Calculated properties

Compound	Symmetry	System	measured	Functional	Remark	Result
(001) B32 sodium thallide surface	-	17.3 Å slab	-	GGA-PBE	-	average nearest-neighbor distance ⟨d_NN⟩ 3.333 Å; geometric slab thickness excluding atomic radii 15.81 Å; shortest interatomic distance 3.307 Å
(001) ZrSb surface	P2₁3	8.4 Å slab	-	r²SCAN	-	theoretical energy gap 0.0 eV
GeSiCSn	R3m	-	-	GGA-PBE	-	cell volume per atom 19 Å³/atom
MgAl₇	R3̄m	Ag_Mg center, 1/4 substitution	-	GGA-PBEsol	-	substitution energy E_sub -0.5 eV
(101̄0) TaNb₂N₃ surface	R32	7.3 Å slab	-	rev-vdW-DF2	doubtful: it includes the strain energy of another functional's geometry	specific surface energy 3.4 J/m2
simple cubic Ge	Pm-3m	neutral Ge vacancy, 32-atom cell, from the pure elements	Ge (Fd-3m): vacancy formation energy 2 eV (from quenched-in acceptor attributed to vacancy, quenching)	GGA-PBE	doubtful: it includes the strain energy of another functional's geometry	E_form 0.4 eV
Ga₃AlO₆	Cm	neutral V_O center (site 4 of 6), supercell of 30 atoms	Al0.5Ga1.5O3 (alloy, monoclinic beta, C2/m): band gap 5.15 eV (film, XPS energy loss onset)	HSE06@PBE	-	theoretical maximum gap around the Fermi energy 3.349 eV; theoretical E_gap (HOMO-LUMO) 3.349 eV
Ti3W3Sb2	R32	neutral Ti-on-Sb antisite, 32-atom cell	-	GGA-PBEsol	-	mean outward NN displacement Δr around the defect -0.041 Å; largest host-atom relaxation distance 0.063 Å
CdZn₂S₃	I4̄m2	neutral V_S center (next to 4 Zn), vs. pure elements, 30 atoms/cell	-	GGA-PBEsol	-	E_form 3.8 eV
NaCrSe₂	R3̄m	-	ordered moment 2.3 μB (for Cr, neutron diffraction)	r²SCAN	-	largest local magnetic moment (spin contribution) 3.175 μ_B
Ta₂S₅	C2/m	-	-	vdW-DF-cx	-	formation energy -1.1 eV per atom
(112̄0) TaWN₂ surface	P6̄m2	4.3 Å slab	-	r²SCAN	-	theoretical energy gap 0.0 eV